Sr2PdCu (R3m), -3% biaxial strain in the (11-20) plane
functional: DFT-PBEsol
V/N: 30 Å3/atom

BaMoN2 (P4/nmm, No. 129)
functional: PET-MAD-S 1.6 (machine-learned potential)
V/N: 17 Å3/atom

SbN2SeS (C2/m, No. 12)
functional: rVV10
V/N: 25 Å3/atom

Sc3GaN4 (Pmmm, No. 47), (010)-plane biaxial strain: +0.8%
functional: DFT-PBEsol
V/N: 11 Å3/atom

Ni3PdTl8 (Pm-3m, No. 221)
functional: MACE-MPA-0 (machine-learned potential)
V/N: 24 Å3/atom

zinc-blende gallium arsenide (F-43m, No. 216)
functional: DFT-PBEsol
V/N: 23 Å3/atom
experimental value: volume = 22.59 Å³/atom (diffraction)

Y2AgF8 (C2/m)
functional: DFT-r2SCAN
V/N: 15 Å3/atom

Fe3Al2Ge (P-3m1, No. 164)
functional: DFT-PBEsol
V/N: 11 Å3/atom

Ca2Co2BSi (Immm), -1% biaxial strain in the (100) plane
functional: DFT-PBEsol
V/N: 17 Å3/atom

Ag2ZnSnTe4 (I-4), +2.25% biaxial strain in the (001) plane
functional: SOGGA
V/N: 31 Å3/atom

epsilon-Au3In, external pressure of 6 GPa
functional: PET-OMAD-S (machine-learned potential)
V/N: 17 Å3/atom
experimental value: Au3In (Pmmn) at ambient pressure: volume = 17.98 Å³/atom (diffraction)

LaLuY2O6 (Pm, No. 6), ε_[100] = -1%, uniaxial
functional: PET-OMAD-S (machine-learned potential)
remark: doubtful: it relaxed to a cell whose proportions differ from the given one's by over 8%
V/N: 14 Å3/atom

Heusler ScCu2In (Fm-3m)
functional: HSE12s
V/N: 17 Å3/atom
experimental value: volume = 16.09 Å³/atom (diffraction)

Sc3NiIn2 (P4/mmm, No. 123)
functional: PET-OMat-S (machine-learned potential)
V/N: 20 Å3/atom

YRuIr (Imma, No. 74), (001)-plane biaxial strain: -1.5%
functional: r²SCAN+SOC
V/N: 18 Å3/atom

Cu2HgSnS2Te2 (Fmm2, No. 42)
functional: DFT-PBEsol
V/N: 25 Å3/atom

HgMg3Se3Te (P3m1, No. 156), (11-20)-plane biaxial strain: +2.4%
functional: r²SCAN+D3(BJ)-ATM
V/N: 29 Å3/atom

TiAlC (P4/nmm, No. 129)
functional: TM
V/N: 12 Å3/atom

BaSr2ZnSi2O8 (P-3m1)
functional: DFT-r2SCAN
V/N: 13 Å3/atom

Ca4ZnCd3Si4 (Imm2, No. 44)
functional: DFT-r2SCAN
V/N: 23 Å3/atom

FeMn (Pm-3m)
functional: r²SCAN-L
V/N: 11 Å3/atom

arsenic trifluoride (Pna21, No. 33), external pressure of 3 GPa
functional: PET-MAD-S 1.6+D3(BJ) (machine-learned potential)
V/N: 13 Å3/atom

SrPbSn2O6 (Imm2, No. 44)
functional: DFT-r2SCAN
V/N: 13 Å3/atom

Zr3Sn (Pm-3m, No. 221)
functional: r²SCAN-L
V/N: 22 Å3/atom
experimental value: Zr3Sn (Pm-3n): volume = 22.31 Å³/atom (diffraction)

BaSrAl4 (F-43m, No. 216)
functional: MACE-MPA-0 (machine-learned potential)
V/N: 25 Å3/atom

Li3MoO3F3 (R3, No. 146), (0001)-plane biaxial strain: -2%
functional: PET-MAD-S 1.6+D3(BJ) (machine-learned potential)
V/N: 10 Å3/atom

Rb4H4TeSSe2 (Cm, No. 8)
functional: DFT-r2SCAN
V/N: 30 Å3/atom

Sc3Pt2In (P4/mmm, No. 123)
functional: DFT-HSE06
V/N: 19 Å3/atom

Ba3Sn2O7 (Cmmm, No. 65)
functional: DFT-r2SCAN
V/N: 16 Å3/atom

AgCuZn4 (C2/m, No. 12)
functional: DFT-PBEsol
V/N: 14 Å3/atom

Ti4Fe (I4/m), at 3 GPa
functional: DFT-HSE06
V/N: 15 Å3/atom

ZrTi3Te8 (R-3m, No. 166)
functional: rVV10
V/N: 30 Å3/atom